DFT results

formula & symmetry & system & experiment & theory & remark & result \\
\hline
TaCuS$_2$ & P6$_3$mc, hexagonal & (0001) plane strained biaxially by +3%, remaining dimensions unchanged & - & GGA-PBE & - & calculated E$_{gap}$ 0.00 eV \\
Pb$_4$SnSe$_5$ & I4/mmm, tetragonal & +1% biaxial strain parallel to (001) & - & GGA-PBE & - & volume 30.2 Å^3/atom \\
Ta$_2$CrAg$_2$ & Fmmm, orthorhombic & pressurized to 7.5 GPa & - & GGA-PBEsol & - & magnetic moment per atom 0.69 μ_B/atom \\
brookite TiO$_2$ & - & -0.8% biaxial strain parallel to (010) & unstrained TiO2 (Pbca): volume 10.72 Å³/atom (diffraction) & GFN1-xTB (tight binding) & - & volume 9.5 Å^3/atom \\
NaInW$_2$O$_8$ & I$\bar{4}$, tetragonal & - & - & GGA-PBE & - & calculated smallest valence-to-conduction band gap at the same k-point 2.083 eV \\
Sr$_2$LaNbO$_6$ & Pmm2, orthorhombic & -1.5% biaxial strain parallel to (001) & - & GGA-PBEsol & - & unit-cell parameter a 3.933 Å; unit-cell parameter b 7.714 Å; lattice parameter c 5.572 Å; mass per unit volume 4.941 g/cm^3; mean nearest-neighbour (NN) spacing 2.085 Å; shortest center-to-vertex distance in the O coordination polyhedron 1.845 Å \\
rocksalt VO & Fm$\bar{3}$m, cubic & - & formation enthalpy -432 kJ/mol (cubic) & GGA-PBEsol & not the ground state; doubtful & ΔH$_f$ -1.58 eV/atom \\
ordered Hf$_{0.25}$Zr$_{0.75}$O$_2$ & P$\bar{4}$m2, tetragonal & -3% uniaxial deformation along [110] & - & GGA-PBEsol & - & average strain perpendicular to the loading direction 0.726 % \\
SnGe3S4 & C2/m & -3% biaxial strain in the (001) plane, other dimensions held & Ge0.75Sn0.25S (Pnma): band gap 1.4 eV (nanostructure, diffuse reflectance) & WC & - & calculated E$_{gap}$ 0.00 eV \\
In$_2$AlAs$_3$ & P3m1, trigonal & - & - & HSE06@PBE & - & calculated smallest valence-to-conduction band gap at the same k-point 0.872 eV \\
InP & - & -1.5% biaxial strain parallel to (001) & - & GFN1-xTB (tight binding) & - & lowest zone-center optical phonon frequency (negative if imaginary) 338.4 cm^-1 \\
Cu$_5$Co$_3$ & P$\bar{6}$m2, hexagonal & pressurized to 4 GPa & - & GGA-PBE & - & unit-cell parameter a 4.009 Å; lattice parameter c 7.047 Å; mass per unit volume 8.372 g/cm^3; mean nearest-neighbour (NN) spacing 2.302 Å; shortest center-to-vertex distance in the Co coordination polyhedron 2.246 Å; first-shell Co bond distance (max.) 2.612 Å \\
LuGa$_3$O$_6$ & R3, rhombohedral & - & - & r²SCAN & - & electron band mass 0.29 m0 \\
In$_3$NAs$_2$ & Immm, orthorhombic & - & - & GGA-PBE & - & unit-cell parameter a 3.525 Å; unit-cell parameter b 5.493 Å; lattice parameter c 12.52 Å; mass per unit volume 6.964 g/cm^3; mean nearest-neighbour (NN) spacing 2.572 Å \\
zircon (ZrSiO$_4$) & - & -1.5% uniaxial deformation along [110] & unstrained ZrSiO4 (zircon, I41/amd): electronic permittivity 3.84 (above 10^12 Hz), refractive index 1.923 (at 589.3 nm, 293 K) & GGA-PBEsol & - & mean clamped-ion dielectric constant 4.225; direction-averaged n(0) 2.056 \\
GaAl3N4 & Pm & -2% biaxial strain in the (010) plane & - & LDA & - & electron band mass 0.30 m0 \\
Cr$_3$Nb$_2$WN$_6$ & Cmmm, orthorhombic & lattice parameters set to Ti$_3$Nb$_2$WN$_6$ values & - & GGA-PBE & - & magnetic moment per atom 0.56 μ_B/atom \\
InTe & P6$_3$/mmc, hexagonal & +1.5% uniaxial deformation along [11$\bar{2}$0] & - & LDA & - & lowest zone-center optical phonon frequency (negative if imaginary) 18.42 cm^-1 \\
ZrTaGe₂ & P4/mmm, No. 123 & - & - & r²SCAN & - & ΔH$_f$ -0.38 eV/atom \\
NbSSe & P-3m1 & - & - & PBE+D3(BJ) & - & mass per unit volume 5.655 g/cm^3; mean nearest-neighbour (NN) spacing 2.505 Å; unit-cell parameter a 3.367 Å; lattice parameter c 12.20 Å; ⟨d⟩ from the Nb site to its 6 NNs 2.530 Å \\
RuCoAl & Cmcm, orthorhombic & +3% biaxial strain parallel to (001) & - & GGA-PBEsol & doubtful & total energy per atom referenced to zero strain 25.39 meV atom⁻¹ \\
Ba$_2$SnTiO$_6$ & Amm2, orthorhombic & +1% biaxial strain parallel to (001) & - & PET-MAD-S 1.6 (machine-learned potential) & - & total energy per atom referenced to zero strain 2.666 meV atom⁻¹; average of the two in-plane principal stresses (tension taken as positive) 3.087 GPa \\
WIr$_3$O$_8$ & P2/m, monoclinic & - & - & LDA & - & electronic density of states near the Fermi level (within about 0.4 eV) 0.483 states/eV per atom \\
GeSi$_4$C$_4$Sn & P3m1, trigonal & +2% biaxial strain parallel to (10$\bar{1}$0) & - & GFN1-xTB (tight binding) & - & volume 14.0 Å^3/atom \\